DFT (LDA) gives the (11-20) facet of GaScN2 (space group R3m, #160) (d_slab = 5.0 Å) a valence band maximum below the vacuum level of 4.36 eV.

PW91 gives the (001) surface of Co2SbAsS2 (space group P21) (11.5 Å film) a valence band maximum below the vacuum level of 4.85 eV.

DFT (PBEsol) gives the (100) facet of tetragonal Cu2CdGeSe4 (d_slab = 14.3 Å) a valence band maximum below the vacuum level of 5.62 eV.

HSE06@PBE predicts that the (001) facet of Rb2CaH4 (space group I4/mmm, #139) (d_slab = 21.9 Å) has a valence band maximum below the vacuum level of 4.79 eV.

DFT (r2SCAN) predicts that the (11-20) facet of wurtzite CdO (d_slab = 7.3 Å) has a valence band maximum below the vacuum level of 6.03 eV.

When ZnS (phase not stated) is measured, the ionisation energy is 7.5 eV (photothreshold). DFT (LDA) predicts that the (11-20) surface of 4H-ZnS (space group P63mc) (5.7 Å film) has a valence band maximum below the vacuum level of 6.22 eV.

Experimentally, GeSe (orthorhombic layered, Pnma) has an ionisation energy of 5.48 eV (XPS). DFT (r2SCAN) predicts that a sheet of α-GeSe (space group Pnma) (1 layer) has a valence band maximum below the vacuum level of 4.59 eV.

DFT (PBEsol) gives the (11-20) facet of Ga3PAsSb (space group P3m1, #156) (d_slab = 8.1 Å) a valence band maximum below the vacuum level of 4.88 eV.

PBE+D3(BJ) predicts that a 2D sheet of TiSnF8 (space group Cmmm, #65) (1 layer thick) has a valence band maximum below the vacuum level of 10.71 eV.

DFT (PBE) gives the (010) surface of BiNbO4 (space group P2/c) (17.2 Å film) a valence band maximum below the vacuum level of 6.90 eV.

HSE03 gives the (001) facet of rutile HfO2 (space group P42/mnm, #136) (d_slab = 6.4 Å) a valence band maximum below the vacuum level of 7.43 eV.

DFT (PBEsol) gives the (11-20) surface of Pb4SnSeTe4 (space group R3m) (6.8 Å film) a valence band maximum below the vacuum level of 4.53 eV.

DFT (PBE) predicts that the (010) facet of polar orthorhombic ZrO2 (d_slab = 15.3 Å) has a valence band maximum below the vacuum level of 7.00 eV.

HSE06@PBE predicts that a 2D sheet of AlBr3 (space group C2/m, #12) (1 layer thick) has a valence band maximum below the vacuum level of 7.80 eV.

Experiment gives the (110) surface of InSb (F-43m) an ionisation energy of 4.77 eV (single crystal, (110) face, photoelectric threshold). DFT (r2SCAN) predicts that the (110) facet of zinc-blende InSb (space group F-43m, #216) (d_slab = 4.7 Å) has a valence band maximum below the vacuum level of 5.03 eV.

revPBE gives the (110) facet of β-Lu2Si2O7 (d_slab = 15.8 Å) a valence band maximum below the vacuum level of 6.34 eV.

optB88-vdW predicts that the (11-20) surface of InGaS3 (space group R3c) (9.5 Å film) has a valence band maximum below the vacuum level of 6.68 eV.

r²SCAN+D4 predicts that a 2D sheet of MgAl2S4 (space group R-3m, #166) (2 ML) has a valence band maximum below the vacuum level of 5.59 eV.

hybrid DFT (HSE06) gives the (11-20) facet of Al2AsSb (space group R3m, #160) (d_slab = 14.6 Å) a valence band maximum below the vacuum level of 5.33 eV.

r²SCAN+rVV10 predicts that a sheet of claudetite (As2O3) (space group P21/c) (2 layers) has a valence band maximum below the vacuum level of 6.33 eV.

hybrid DFT (HSE06) predicts that the (001) surface of CuTaS3 (space group Pnma) (17.5 Å film) has a valence band maximum below the vacuum level of 6.17 eV.

DFT (PBEsol) gives the (100) facet of BaClBr (space group P4/nmm, #129) (d_slab = 7.4 Å) a valence band maximum below the vacuum level of 7.27 eV.

PBE+D3(BJ) predicts that a sheet of Sn2S3Se (space group Pm) (3 layers) (remark: doubtful) has a valence band maximum below the vacuum level of 6.18 eV.

DFT (PBE) predicts that the (11-20) surface of alpha-GeTe (space group R3m) (4.2 Å film) has a valence band maximum below the vacuum level of 4.60 eV.